Calculated properties

PBE gives ordered Hf₀.₁₂₅Zr₀.₅Ti₀.₃₇₅Si (No. 6) (ε_biax = -0.75% in the (001) plane) a calculated band gap of 0.00 eV.

RPBE gives anatase-type zirconia a calculated band gap of 3.90 eV. When ZrO2 (P21/c) is measured, the band gap is 5.3 eV.

RPBE predicts that GaAl₂NP₂ (No. 156) has a calculated band gap of 0.00 eV.

PBE gives D022 Ni₃V (No. 139) (P = 4 GPa) a calculated band gap of 0.00 eV.

r2SCAN gives Ag3In3SnSb (Pm) a calculated band gap of 0.00 eV.

HSE06 gives Zr₃SrPb₂O₉ (No. 123) (lattice fixed to that of Ba₂SrZr₃O₉) a calculated band gap of 3.87 eV.

GW (G0W0@PBE) gives Sc2InAlN4 (Cmmm) (+2% uniaxial strain along [100]) a calculated band gap of 1.75 eV.

PBEsol gives AlCu₂BC₂ (No. 187) (remark: doubtful: the gap is so narrow that the bands may be crossed or inverted) a calculated band gap of 0.04 eV.

rSCAN predicts that PbLi₂NAs (No. 123) (ε_biax = +1% in the (001) plane) has a calculated band gap of 0.00 eV.

r2SCAN predicts that VMoNb₂O₈ (No. 6) has a calculated band gap of 0.00 eV.

r2SCAN gives ScAuSe₂ (No. 156) a calculated band gap of 0.22 eV.

PBEsol gives FeCo (No. 166) (R-3m starting geometry) a calculated band gap of 0.00 eV. As measured, FeCo (phase not stated) has a band gap of 0 eV (metallic, no gap).

HSE06 gives AlMnLa₂O₆ (No. 123) a calculated band gap of 0.00 eV.

PBE0@PBE gives ordered LiCl₀.₈Br₀.₂ (No. 71) (P = 10 GPa) a calculated band gap of 7.99 eV.

r2SCAN gives Al₂GaAs₂Sb (No. 156) a calculated band gap of 0.40 eV.

B3LYP gives ordered CuAl₀.₅Ga₀.₅O₂ (No. 164) a calculated band gap of 3.35 eV. In experiments on CuAl0.5Ga0.5O2 (alloy, R-3m), the band gap is 2.84 eV (optical absorption).